Li4RbCsCl6 in C2/m, monoclinic | r2SCAN0+SOC | atomic volume: 23.6 A^3/atom
Re4S3Se5 in P3m1, trigonal | HSE06+D3(BJ) | atomic volume: 17.4 A^3/atom
MgSr5S6 in C2/m, monoclinic, -2.4% uniaxial strain parallel to [010] | HSE06 | atomic volume: 25.5 A^3/atom
zinc metavanadate in Amm2, orthorhombic, at 2 GPa | r2SCAN+D3(BJ) | atomic volume: 14.3 A^3/atom; vs experiment: ZnV2O6 (C2) at ambient pressure: volume 11.07 Å³/atom (diffraction)
Zn5HgMg2Se8 in P3m1, trigonal | HSE06 | atomic volume: 24.7 A^3/atom
K4H3F in I4/mmm, at 1.5 GPa | PET-MAD-S 1.6 (machine-learned potential) | atomic volume: 19.7 A^3/atom
carbon ditelluride in Pa-3, cubic, at 1.5 GPa | rVV10 | atomic volume: 31.5 A^3/atom
CdCaO2 in R-3m, rhombohedral | LDA | atomic volume: 12.9 A^3/atom
SnZrBa2O6 in Fm-3m, cubic | AM05 | atomic volume: 14.3 A^3/atom
cubic double perovskite PSN | r2SCAN+rVV10+SOC | atomic volume: 13.3 A^3/atom
CaWO4 in I41/a | HSE06 | atomic volume: 13.2 A^3/atom; vs experiment: volume 13.03 Å³/atom (diffraction)
CsErTe2 in R-3m | HISS (remark: not the ground state) | atomic volume: 39.0 A^3/atom